Within GGA-PBE, LaCeBr6 (space group P-6, #174) is found to have an average volume per atom of 32 Å³/atom. FeCo2 (space group P-6m2, #187) was studied in r²SCAN, where its average volume per atom equals 11 Å³/atom. In the lab, WS2 (P63/mmc) shows a volume of 17.68 Å³/atom (diffraction). Within optB88-vdW, WS2 (space group P6_3/mmc, #194) is found to have an average volume per atom of 18 Å³/atom. Measurements on CaAl2 (Fd-3m) find a volume of 21.49 Å³/atom (diffraction). Within PET-OMat-S (machine-learned potential), MgCu2-type CaAl2 is found to have an average volume per atom of 21 Å³/atom. Within PET-OMAD-S (machine-learned potential), Pb4GeCSn2 (space group P-4m2) (1 + 1 superlattice) is found to have an average volume per atom of 31 Å³/atom. Within GGA-PBE, TiNbCuRuAl4 (space group P-4m2) (2 + 2 superlattice) is found to have an average volume per atom of 15 Å³/atom. In2Al2SbAs2P (space group Pmm2, #25) (2 + 2 superlattice) was studied in SevenNet-0 (machine-learned potential), where its average volume per atom equals 27 Å³/atom. Within WC, PtAu (space group P4/mmm, #123) (1 + 1 superlattice) is found to have an average volume per atom of 16 Å³/atom. Within optB88-vdW, TiW2VC2 (space group Pm, #6) is found to have an average volume per atom of 12 Å³/atom. Within PET-OMAD-S (machine-learned potential), GaSb-I is found to have an average volume per atom of 29 Å³/atom. VGeSe4 (space group P-3m1) (2 + 2 superlattice) was studied in PBE+D3(BJ), where its average volume per atom equals 21 Å³/atom. TiSeS (space group P3m1, #156) (3 + 3 superlattice) was studied in r2SCAN+D3(BJ), where its average volume per atom equals 20 Å³/atom. Within GGA-PBE, Mg4ZnCdAs4 (space group P-4m2, #115) (2 + 2 superlattice) is found to have an average volume per atom of 21 Å³/atom. Within r2SCAN+D3(BJ), ordered Hf0.5Zr0.5Cl4 (space group P2, #3) (1 + 1 superlattice) is found to have an average volume per atom of 27 Å³/atom. Al2B2N2AsP (space group P3m1, #156) (3 + 3 superlattice) was studied in GGA-PBEsol, where its average volume per atom equals 12 Å³/atom. Within PET-MAD-S 1.6 (machine-learned potential), ordered Zr0.5Ti0.5Si (space group Pmn2_1, #31) is found to have an average volume per atom of 16 Å³/atom. Fe2Co2NiPd (space group P3m1) (2 + 2 superlattice) was studied in PET-OMat-S (machine-learned potential), where its average volume per atom equals 12 Å³/atom. Within r²SCAN, HfTiCN (space group P3m1, #156) is found to have an average volume per atom of 11 Å³/atom. Within GGA-PBEsol, Hg2Zn2SeSTe2 (space group P3m1, #156) (2 + 2 superlattice) is found to have an average volume per atom of 28 Å³/atom. Be2YNbSiGe (space group P3m1, #156) (1 + 1 superlattice) was studied in r²SCAN, where its average volume per atom equals 15 Å³/atom. Within SevenNet-0 (machine-learned potential), Cu4CoNiSn2 (space group C2/m) (2 + 2 superlattice) is found to have an average volume per atom of 14 Å³/atom. As measured, BaZrO3 (Pm-3m) has a volume of 14.73 Å³/atom (diffraction). Within GGA-PBEsol, cubic BaZrO3 (space group Pm-3m, #221) is found to have an average volume per atom of 15 Å³/atom. Within SevenNet-l3i5 (machine-learned potential), ordered Sn0.25Si0.375Ge0.375 (space group Pm, #6) (1 + 1 superlattice) is found to have an average volume per atom of 25 Å³/atom. SrCaScReO6 (space group F-43m, #216) (1 + 1 superlattice) was studied in GGA-PBEsol, where its average volume per atom equals 12 Å³/atom.